Crystal & Space group & System & expt. & Functional & Volume [Å³ per atom] \\
\hline
tetragonal MgZr$_2$Au & P4mm & - & - & DFT (r2SCAN) & 21.1 \\
tetragonal BeCdSe$_2$ & P-4m2 & +1% (001) biaxial strain & - & r2SCAN+D3(BJ) & 22.3 \\
RuCu & Amm2 & - & - & SevenNet-l3i5 (machine-learned potential) & 13.1 \\
rhombohedral ordered In$_{0.75}$Al$_{0.25}$Sb & R3m & - & - & PET-OMAD-S (machine-learned potential) & 33.1 \\
elpasolite caesium silver bismuth bromide & - & external pressure of 1 GPa & - & DFT-PBEsol & 33.9 \\
cubic Co$_2$FeSi & Fm-3m & - & - & PET-OMat-S (machine-learned potential) & 11.1 \\
orthorhombic ordered Ga$_{0.2}$In$_{0.8}$P$_{0.4}$As$_{0.6}$ & Imm2 & +3% (001) biaxial strain & - & DFT-PBEsol & 26.6 \\
cubic PtIn$_2$ & Fm-3m & uniaxial strain ε = +0.75% along [110] & unstrained PtIn2 (Fm-3m): volume 21.48 Å³/atom (diffraction) & DFT (r2SCAN) & 22.0 \\
InBiO4 & P2/c & - & - & DFT-PBEsol & 13.1 \\
MnP-type ZrTe & Pnma & - & volume 24.20 Å³/atom (293 K, diffraction) & optB86b-vdW & 24.3 \\
rhombohedral ordered In$_{0.75}$Ga$_{0.25}$P & R-3m & - & - & PET-OMat-S (machine-learned potential) & 20.1 \\
Nb3Rh & Pm-3n & - & volume 16.73 Å³/atom (diffraction) & MS2 & 16.9 \\